Simulation summary

At the DFT (PBEsol) level, ordered Mg0.5Zn0.5O (space group R-3m) ([0001] axis strained by +2%, remaining dimensions unchanged) (remark: without LO-TO splitting) shows a top zone-centre optical mode of 602 cm⁻¹.
At the MACE-MPA-0 (machine-learned potential) level, TaZr2W4Al (space group P4/mmm) (remark: without LO-TO splitting) shows a top zone-centre optical mode of 238 cm⁻¹.
At the DFT (PBE) level, AgI (space group F-43m) (remark: without LO-TO splitting) shows a top zone-centre optical mode of 90 cm⁻¹. Experiment gives AgI (P63mc) a highest zone-centre phonon of 112 cm⁻¹ (nanostructure, Raman scattering).
At the rigid-ion Morse (force field) level, Mg4ZrSnO8 (space group F-43m) (remark: without LO-TO splitting) shows a top zone-centre optical mode of 921 cm⁻¹.
According to DFT (PBEsol), YGaAl2N4 (space group P-42m) (in the unit cell of ScGaAl2N4) (remark: without LO-TO splitting) has a top zone-centre optical mode of 736 cm⁻¹.
At the r2SCAN meta-GGA level, Cd2STe (space group P3m1) (remark: without LO-TO splitting) shows a top zone-centre optical mode of 255 cm⁻¹.
At the PET-OMAD-S (machine-learned potential) level, LiTaO3 (space group Cmcm) (-1% (100) biaxial strain) (remark: without LO-TO splitting) shows a top zone-centre optical mode of 890 cm⁻¹.
At the DFT (PBE) level, CoPtAl2 (space group Fm-3m) (remark: without LO-TO splitting) shows a top zone-centre optical mode of 316 cm⁻¹.